DFT results

cubic CsSnBr3 [Pm-3m], +0.5% biaxial strain in the (110) plane by DFT-PBEsol => volume 38.8 Å³ per atom
Li2CoMn3O8 [R3m], +0.5% biaxial strain in the (0001) plane by SevenNet-0 (machine-learned potential) => volume 10.3 Å³ per atom
SnPbSeTe [P4/mmm] by DFT-r2SCAN => volume 31.3 Å³ per atom
Cu4Br3Cl [Pm-3m] by DFT-PBEsol => volume 17.7 Å³ per atom
Ti3HfSi2Ge2 [Pm] by PET-OMAD-S (machine-learned potential) => volume 15.6 Å³ per atom
bcc Ta by DFT-PBEsol => volume 17.6 Å³ per atom [lab value: volume 18.06 Å³/atom (diffraction)]
Mo2S2SeTe [P3m1] by PET-MAD-S 1.6+D3(BJ) (machine-learned potential) => volume 20.1 Å³ per atom
NiAgAsBr [R3m], external pressure of 4.5 GPa by DFT-PBE => volume 18.9 Å³ per atom